First-principles data

We ran DFT (r2SCAN) on SrPtIn (Pnma) and found that its cell volume per atom is 24.5 Å³/atom.
We ran SevenNet-0 (machine-learned potential) on CSi5 (R32) (-0.5% equibiaxial strain in (0001)) and found that its cell volume per atom is 16.3 Å³/atom.
When Zr4MoGa3 (I4/mcm) (at 4 gigapascals) is calculated with DFT-PBEsol, the cell volume per atom is 17.7 Å³/atom.
As measured, unstrained YN (Fm-3m) has a volume of 14.65 Å³/atom (diffraction). We ran DFT (LDA) on B1 YN (uniaxially strained by -0.75% along [001]) and found that its cell volume per atom is 13.9 Å³/atom.
We ran PET-OMat-S+D3(BJ) (machine-learned potential) on Cs2UO4 (I4/mmm) and found that its cell volume per atom is 20.6 Å³/atom.
We ran GFN1-xTB (tight binding) on ZrS3 (Cmcm) (at 3 gigapascals) (remark: doubtful: it relaxed to a cell whose proportions differ from the given one's by over 8%) and found that its cell volume per atom is 18.2 Å³/atom.
When SrGeF6 (R-3m) is calculated with DFT-PBEsol, the cell volume per atom is 12.5 Å³/atom.
In experiments on RhGe (Pnma), the volume is 15.01 Å³/atom (diffraction). We ran DFT-PBEsol on B20 RhGe and found that its cell volume per atom is 14.4 Å³/atom.
As measured, TaCr2 (P63/mmc) has a volume of 14.11 Å³/atom (diffraction). When TaCr2 (Fd-3m) is calculated with DFT-PBEsol, the cell volume per atom is 13.4 Å³/atom.
We ran DFT-PBEsol on Au2CuSn (Fm-3m) (at 4 gigapascals) and found that its cell volume per atom is 16.7 Å³/atom.
When Mn2Fe5Pt3 (P2/m) is calculated with DFT-PBEsol (remark: doubtful), the cell volume per atom is 12.4 Å³/atom.
Measurements on Cd3PCl3 (P-3m1) find a volume of 25.71 Å³/atom (diffraction). We ran DFT (r2SCAN) on Cd3PCl3 (Pm) and found that its cell volume per atom is 30.1 Å³/atom.
Experimentally, KCuGaF6 (P21/c) has a volume of 13.52 Å³/atom (diffraction). When KCuGaF6 (C2) is calculated with PBEsol+U, the cell volume per atom is 14.9 Å³/atom.
We ran DFT-PBEsol on Cr3Rh4 (I4/mmm) (+1.5% equibiaxial strain in (001)) and found that its cell volume per atom is 12.8 Å³/atom.
When In3S4 (Fd-3m) is measured, the volume is 22.02 Å³/atom (diffraction). When In3S4 (Cmmm) is calculated with BEEF-vdW, the cell volume per atom is 23.8 Å³/atom.
We ran TM on ScV2In4 (I4/mmm) (at 8 gigapascals) and found that its cell volume per atom is 18.0 Å³/atom.